First-principles data

crystal & space group & system & functional & remark & result & experiment \\
\hline
marcasite-type ruthenium diarsenide & - & under uniaxial strain of -0.75% in the [010] direction & GGA-PBE & - & average volume per atom 17.2 Å³ per atom & unstrained RuAs2 (Pnnm): volume = 16.61 Å³/atom (diffraction) \\
wurtzite aluminum nitride & - & (0001) biaxial strain, ε = +1.5% & GGA-PBEsol & without LO-TO splitting & highest Γ-point phonon frequency 704 cm⁻¹ & AlN (F-43m): highest zone-centre phonon = 646 cm⁻¹ (film, infrared spectroscopic ellipsometry) \\
antimony(III) selenide & Pnma, no. 62 & under uniaxial strain of -3% in the [001] direction & HSE06@PBE & - & calculated band gap 1.07 eV & unstrained Sb2Se3 (orthorhombic, Pnma): band gap = 1.2 eV \\
cubic perovskite cesium lead trifluoride & - & under uniaxial strain of +0.5% in the [111] direction & MACE-MPA-0 (machine-learned potential) & - & average volume per atom 23.7 Å³ per atom & unstrained CsPbF3 (Pm-3m): volume = 22.12 Å³/atom (diffraction) \\